Computed values

With r²SCAN+U, we obtain for FeSc₂Ga₂O₆N (P6₃mc) a cell volume per atom of 11 Å3/atom.

With DFT (r2SCAN), we obtain for LaMoN3 (Ama2) a cell volume per atom of 14 Å3/atom.

Calculations on ZrNiCu₂ (Pm) with DFT (r2SCAN) yield a cell volume per atom of 14 Å3/atom.

Calculations on SrMn₃O₄ (P4/mmm) with r²SCAN+U yield a cell volume per atom of 15 Å3/atom.

With DFT (r2SCAN), we obtain for Pb₂OsO₄ (P4₂/mbc) a cell volume per atom of 17 Å3/atom.

Calculations on Cu₂CoSe₃ (P321) with r²SCAN+rVV10 yield a cell volume per atom of 17 Å3/atom.

With r²SCAN+rVV10, we obtain for TaSb₇Se₁₃ (R3m) a cell volume per atom of 32 Å3/atom.

With DFT (r2SCAN), we obtain for Ru₂Cu₃ (C2/m) a cell volume per atom of 12 Å3/atom.

Calculations on Sb₂Po₂Te (R-3m) with r²SCAN+D4 yield a cell volume per atom of 34 Å3/atom.

Calculations on NaCl-type SnS with r²SCAN+rVV10 yield a cell volume per atom of 24 Å3/atom. In experiments on it, the volume is 24.39 Å³/atom (diffraction).

Calculations on Li₂Fe₃N₃ (Cmcm) with DFT (r2SCAN) yield a cell volume per atom of 10 Å3/atom.

Calculations on W₂O₅ (C2/c) with r²SCAN+U yield a cell volume per atom of 12 Å3/atom.

Calculations on Mg3Ga2O4 (P1) with DFT (r2SCAN) yield a cell volume per atom of 15 Å3/atom.

Calculations on Sc₆Ni₁₂Cu₆Ga₁₄Ge (R3) with DFT (r2SCAN) yield a cell volume per atom of 14 Å3/atom.

With DFT (r2SCAN), we obtain for Dy2Mn3Co7 (P-6m2) a cell volume per atom of 14 Å3/atom.

With DFT (r2SCAN), we obtain for DyYb (P-6m2) a cell volume per atom of 33 Å3/atom.